| formula | symmetry | case | functional | remark | formation energy per atom [eV atom⁻¹] | lab value |
|---|---|---|---|---|---|---|
| rhombohedral ordered MgS0.25Se0.75 | R3m | - | GGA-PBEsol | - | -1.26 | - |
| hexagonal ordered Ru2Ge0.5Si0.5 | P-6m2 | - | AM05 | doubtful: it includes the strain energy of another functional's geometry | -0.04 | - |
| NaCl-type WN | - | - | GGA-PBE | - | 0.31 | WN (δ, WC-type, P-6m2): formation enthalpy -24.5 kJ/mol (298 K) |
| hexagonal PbZr2O3 | P-6m2 | - | MACE-MPA-0 (machine-learned potential) | doubtful: it relaxed to a cell whose proportions differ from the given one's by over 8% | -2.17 | - |
| HfZrNi6 | P-6m2 | - | GGA-PBEsol | - | -0.52 | - |
| orthorhombic Sn2HfPb3S9 | Cmmm | - | LDA | doubtful: it includes the strain energy of another functional's geometry | -0.49 | - |
| W2SeTe3 | P-3m1 | P-3m1 order with 5% unlike pairs | PET-OMat-S+D3(BJ) (machine-learned potential) | - | -0.18 | - |
| tetragonal NbFeBa2O6 | P4/mmm | - | LDA | not the ground state; doubtful: it includes the strain energy of another functional's geometry | -2.86 | - |
| tetragonal FeMnGe4 | I422 | - | MACE-MPA-0 (machine-learned potential) | - | -0.04 | - |
| Al2SeS | Pmn21 | - | LDA | doubtful: it includes the strain energy of another functional's geometry | -0.75 | - |
| InAsSTe2 | - | ultrathin sheet | GGA-PBE | doubtful: it includes the strain energy of another functional's geometry | -0.04 | - |
| trigonal PtAs2 | P-3m1 | - | optB86b-vdW | doubtful: it includes the strain energy of another functional's geometry | -0.18 | PtAs2 (Pa-3): formation enthalpy -176 kJ/mol (give or take 0.051, at 298 K, from decomposition pressures by torsion effusion) |
| YHf2TaO8 | I-4 | - | SCAN | doubtful: it includes the strain energy of another functional's geometry | -3.70 | - |
| rutile GeO2 | P4_2/mnm | - | LDA | - | -2.06 | formation enthalpy -138.7 kcal/mol (tetragonal, 298 K) |
| CaSrTi2O6 | P4/mmm | - | GGA-PBEsol | - | -3.25 | - |
| hexagonal W2TiCN2 | P-6m2 | - | GGA-PBEsol | - | -0.91 | - |
| In4As3P | P-43m | - | r²SCAN | - | -0.38 | - |
| rhombohedral BiTe3 | R3m | - | r²SCAN | doubtful: it includes the strain energy of another functional's geometry | 0.08 | - |
| monoclinic ordered MgCdPBr0.5Cl0.5 | C2 | - | PBEsol+D3(BJ) | doubtful: it includes the strain energy of another functional's geometry | -0.63 | - |
| hexagonal ε-NbN | - | P63/mmc configuration 1 prior to optimization | GGA-PBE | - | -0.98 | NbN (phase not stated): formation enthalpy -235.1 kJ/mol (298 K) |
| tetragonal ordered InCl0.5I0.5 | P4/mmm | - | r²SCAN | - | -0.72 | - |
| cubic ordered KBr0.75Cl0.25 | Pm-3m | - | PET-OMAD-S (machine-learned potential) | - | -1.87 | - |
| ZrSnS4 | P2/m | - | PET-OMAD-S (machine-learned potential) | doubtful: it includes the strain energy of another functional's geometry | -0.95 | - |
| rhombohedral BVCSn | R3m | - | r2SCAN+rVV10 | doubtful: it includes the strain energy of another functional's geometry | 0.25 | - |